First-principles data

Calculations on BSiAsN4 (R3) with r2SCAN meta-GGA yield an average volume per atom of 13 A^3/atom. With LAK, we obtain for YRu2Ge2 (I4/mmm) a ΔHf of -0.7 eV/atom. With HSE06 hybrid DFT, we obtain for Ba2CuO3 (Immm) (+1.5% biaxial strain in the (001) plane) a computed energy band gap of 0.0 eV. Calculations on La2Co2PbSi (P4mm) with N12 yield an average volume per atom of 21 A^3/atom. With DFT (PBEsol), we obtain for MgSO4 (Cmcm) a compression modulus of 73 GPa. When it is measured, the bulk modulus is 64.11 GPa (neutron powder diffraction to 6.4 GPa at room temperature). Calculations on lithium nitrate (R-3c) with vdW-DF2 yield an average volume per atom of 10 A^3/atom. Calculations on V2WRh (P4/mmm) with vdW-DF-cx yield a DOS near EF (about ±0.2 eV) of 1.073 states/eV per atom. Calculations on ZnAl2SnN4 (I-4) with r2SCAN meta-GGA (remark: doubtful) yield a c-axis phonon thermal conductivity κph at T = 300 K of 51.65 W/(m·K). Calculations on MgCdZnO3 (P3m1) ((0001) in-plane biaxial strain of -1.5%, no out-of-plane cell relaxation) with TASK yield a computed direct gap Eg,dir of 1.767 eV. Calculations on MgCdTe2 (P-4m2) (-1.5% biaxial strain in the (001) plane) with DFT (PBEsol) yield a strain-induced change in total energy of 1.908 meV/atom and an average in-plane normal stress (+ tensile, − compressive) of -0.585 GPa. Calculations on bismuth oxyselenide (I4/mmm) (uniaxial strain ε = -0.5% along [100]) with AM05 yield a computed energy band gap of 0.4 eV. Calculations on SrSnHgO2I2 (Cm) with r2SCAN meta-GGA yield a ΔHf of -1.5 eV/atom. Calculations on HfMoSn2S8 (C2/m) ((010) in-plane biaxial strain of +1.5%, no out-of-plane cell relaxation) with PET-OMat-S (machine-learned potential) yield a lowest zone-centre optic mode frequency (negative when imaginary) of -45.04 1/cm. With r2SCAN meta-GGA, we obtain for ordered Ta0.5Nb0.5CoSi0.5Ge0.5 (I-4) a maximum zone-centre phonon frequency ω_max of the modelled cell of 366.7 1/cm and an energy of mixing ΔE_mix (reference states: TaNbCo2Si2 and TaNbCo2Ge2, both in space group P-4m2) of -1.284 meV/atom. Calculations on Ti4In3 (P6/mmm) with WC yield a lowest zone-centre optic mode frequency (negative when imaginary) of 50.93 1/cm. With DFT (PBEsol), we obtain for indium(III) arsenate (I-4) an effective mass of electrons of 0.52 m₀.